| crystal | functional | atomic volume [Å3/atom] | expt. |
|---|---|---|---|
| CdI2-type SiS2 | PET-OMAD-S+D3(BJ) (machine-learned potential) | 16.8 | SiS2 (I-42d): volume = 21.34 Å³/atom (diffraction) |